Simulation summary

According to GW (G₀W₀@r2SCAN), monoclinic V2O5 (vanadium oxide) (space group C2/m) has a calculated minimum direct band gap of 3.42 eV, a quasiparticle weight at the valence band maximum of 0.71 and a Z factor at the conduction band edge of 0.71. In the lab, V2O5 (Pmmn) shows a smallest direct gap of 2.3 eV (powder, diffuse reflectance).